Computed values

With r²SCAN, we obtain for MnB$_2$ (R$\bar{3}$m, #166) a highest magnetic moment on any atom of 2.10 Bohr magnetons, a saturation magnetization of 0.00 T, an absolute value of the spin polarization at E$_F$ of 0.0 % and an energy of the lowest non-ferromagnetic order relative to the ferromagnetic state of -136 meV per magnetic atom. Experimentally, MnB2 (P6/mmm) has an ordered moment of 2.6 μB (powder, for Mn, neutron diffraction) and a saturation moment per atom of 0.19 μB (per Mn atom, corrected for Mn3B4 impurity).
With r²SCAN, we obtain for Ti$_3$In (Pm$\bar{3}$n, #223) a highest magnetic moment on any atom of 0.63 Bohr magnetons, a saturation magnetization of 0.00 T, an absolute value of the spin polarization at E$_F$ of 0.0 % and an energy of the lowest non-ferromagnetic order relative to the ferromagnetic state of -4 meV per magnetic atom.
Calculations on Fe2MoO6 (P42/mnm) with r2SCAN+U yield a highest magnetic moment on any atom of 3.97 Bohr magnetons, a saturation magnetization of 0.00 T and an energy of the lowest non-ferromagnetic order relative to the ferromagnetic state of -100 meV per magnetic atom.
With r²SCAN, we obtain for NaBaN (P4/mmm, #123) (remark: the magnetic order is undecided) a highest magnetic moment on any atom of 0.45 Bohr magnetons, a saturation magnetization of 0.00 T, an absolute value of the spin polarization at E$_F$ of 0.0 % and an energy of the lowest non-ferromagnetic order relative to the ferromagnetic state of -1.6 meV per magnetic atom.
With r2SCAN+rVV10, we obtain for Cs2NiFeO4 (I-4) a highest magnetic moment on any atom of 3.33 Bohr magnetons, a saturation magnetization of 0.17 T and an energy of the lowest non-ferromagnetic order relative to the ferromagnetic state of -513 meV per magnetic atom.
With r²SCAN, we obtain for Cs$_{14}$Cu$_{11}$O$_{13}$ (C2, #5) (remark: the magnetic order is undecided) a highest magnetic moment on any atom of 0.51 Bohr magnetons, a saturation magnetization of 0.01 T and an energy of the lowest non-ferromagnetic order relative to the ferromagnetic state of 0.0 meV per magnetic atom.
With GGA-PBE, we obtain for CaUTe$_2$ (P4/mmm, #123) a highest magnetic moment on any atom of 2.85 Bohr magnetons, a saturation magnetization of 0.00 T, an absolute value of the spin polarization at E$_F$ of 0.0 % and an energy of the lowest non-ferromagnetic order relative to the ferromagnetic state of -5.8 meV per magnetic atom.
With r²SCAN, we obtain for Pa$_3$Pt$_3$Bi$_4$ (I$\bar{4}$3d, #220) (remark: the magnetic order is undecided) a highest magnetic moment on any atom of 0.93 Bohr magnetons, a saturation magnetization of 0.00 T and an energy of the lowest non-ferromagnetic order relative to the ferromagnetic state of -1 meV per magnetic atom.
With r²SCAN, we obtain for Mn$_2$Se$_3$ (Immm, #71) a highest magnetic moment on any atom of 3.96 Bohr magnetons, a saturation magnetization of 0.87 T, an absolute value of the spin polarization at E$_F$ of 100 % and an energy of the lowest non-ferromagnetic order relative to the ferromagnetic state of 38 meV per magnetic atom.
Calculations on PaAsTe (P4/nmm, #129) with r²SCAN yield a highest magnetic moment on any atom of 0.78 Bohr magnetons, a saturation magnetization of 0.00 T, an absolute value of the spin polarization at E$_F$ of 0.0 % and an energy of the lowest non-ferromagnetic order relative to the ferromagnetic state of -5 meV per magnetic atom.
Calculations on CrVMo2O6 (No. 148) with r2SCAN+U yield a highest magnetic moment on any atom of 2.42 Bohr magnetons, a saturation magnetization of 0.00 T and an energy of the lowest non-ferromagnetic order relative to the ferromagnetic state of -166 meV per magnetic atom.
With r²SCAN, we obtain for VWC$_2$ (R3m, #160) (remark: the magnetic order is undecided) a highest magnetic moment on any atom of 0.31 Bohr magnetons, a saturation magnetization of 0.03 T, an absolute value of the spin polarization at E$_F$ of 23 % and an energy of the lowest non-ferromagnetic order relative to the ferromagnetic state of 0.0 meV per magnetic atom.